Calculated properties

r²SCAN run on CsNaTe3Zr [Cmcm] finished: cell volume per atom = 36.0 Å^3/atom
r²SCAN run on tetragonal erbium phosphate (remark: without LO-TO splitting) finished: ω_max(Γ) = 1066 1/cm [experimental value: highest zone-centre phonon = 1058 cm⁻¹ (295 K, micro-Raman)]
GGA-PBEsol run on Ca2Cu6Ge6Na [I4/mmm] finished: cell volume per atom = 16.9 Å^3/atom
PBEsol with the coupling to phonons run on IrPPt [F-43m] finished: electronic specific heat coefficient γ = 9.82 mJ/(mol K²)
HSE run on Bi2CaO6Ti [R3] finished: computed smallest direct gap = 4.27 eV, volumetric mass density = 7.03 g cm⁻³, decomposition energy ΔEd (compound minus competing phases) = 68 meV/atom
r2SCAN+rVV10 run on Cl4FScSn [C2] finished: cell volume per atom = 23.8 Å^3/atom
r²SCAN run on lanthanum diselenide [P21/c] finished: magnetic moment = 0.00 Bohr magnetons per atom
GGA-PBEsol run on 1T-palladium ditelluride finished: spin polarization P of the electric current (P < 0 for minority spin) = 0.0 %, average basal-plane plasma frequency ωpl = 5.85 eV
an independent-particle absorption spectrum (r2SCAN, shifted to LDA's gap) run on CaIn2S4 [P-3m1], gap: own, wavelength: 589, thickness: 500 finished: computed absorption onset offset E_onset − Eg = 0.93 eV, difference in optical absorption threshold between polarizations = 0.73 eV, optical absorption coefficient α at 589 nm = 2.37 per μm, photovoltaic efficiency limit for an absorber thickness of 500 nm = 6.6 %
r2SCAN+rVV10 run on Na2Se2Sr [P-3m1] finished: computed bandgap = 3.02 eV
G₀W₀@r2SCAN (with r2SCAN's spin-orbit coupling added) run on mercurous tungstate [C2/c] finished: computed spin-orbit-corrected G0W0 minimum direct gap = 3.13 eV, computed energy of the minimum direct gap above Eg in G₀W₀ with SO coupling = 0.13 eV
r²SCAN run on ThCoP [Pnma] finished: cell volume per atom = 18.2 Å^3/atom
r²SCAN run on Ag3Co(CN)6 [P-31m] finished: high-frequency dielectric constant = 3.25, min ω_opt(Γ) = 41 1/cm, highest zone-centre phonon wavenumber with the longitudinal-optical (LO) correction = 2266 1/cm
r²SCAN run on barium iron tantalate [R-3m] finished: magnetic moment = 0.00 Bohr magnetons per atom
r²SCAN run on Na2BaZn [Fm-3m] finished: cell volume per atom = 32.8 Å^3/atom
r2SCAN, from the optical spectrum run on Pt4Sc5Si6 [Immm] finished: plasma frequency of the Drude term = 2.28 eV
r2SCAN+rVV10 run on Ba2I3PRb2 [R-3m] finished: magnetic moment = 0.00 Bohr magnetons per atom
a calculation of effective masses (r2SCAN on HSE06's structure, without spin-orbit coupling) run on Ba2HfS4 [I4/mmm] finished: average effective mass of holes = 1.03 m_0, DOS effective mass of electrons mde = 0.93 m_0, smallest principal value of the conduction-band effective mass tensor = 0.20 m_0, energy separation to the next conduction band at the CBM = 1.02 eV, m*_DOS,h = 2.19 m_0, hole effective mass in the lightest direction = 0.57 m_0
r2SCAN, harmonic run on Li3Pd2 [R-3m] finished: r2SCAN-calculated lowest optical vibrational frequency at Γ (minus sign for imaginary modes) = 35 1/cm, highest optical phonon frequency at the Gamma point calculated with r2SCAN without LO/TO splitting = 408 1/cm, r2SCAN frequency of the softest cell-doubling mode (imaginary shown as negative) = 14 1/cm, softest unstable phonon frequency calculated with the r2SCAN functional (negative, or 0 if there is none) = 0 1/cm, highest lattice vibrational frequency from the r2SCAN meta-GGA = 446 1/cm, r²SCAN mean phonon frequency = 236 1/cm
r²SCAN run on SrMgBiSb [P4/nmm] finished: volumetric mass density = 5.86 g cm⁻³, decomposition energy ΔEd (compound minus competing phases) = 30 meV/atom, cohesive energy per atom = 2.91 eV/atom, Fermi-level density of states = 0.22 per eV per atom
r2SCAN+rVV10 run on BaH8Mg2Rh [Pmmm] finished: width of the transparency window above the lowest plasmon = 0.78 eV, width of the spectral range with hyperbolic behavior = 0.11 eV, CIE 1976 a,b chroma = 27, perceptual lightness L* = 32, a* (+ red, − green) = 27, b* = 6
r2SCAN+rVV10 run on copper iron sulfide [P-4m2] (remark: or more) finished: hole effective mass in the heaviest direction = 50 m_0
r2SCAN, of the electrons alone, at long wavelengths run on Al2MgTe4 [I-42m] finished: optical anisotropy Δn = 0.073, refractive index n = 2.527
LDA against the same mixture run on Ag5CaP [P4/nmm], compare: mixture finished: LDA energy relative to the mixture of competing phases = 52 meV/atom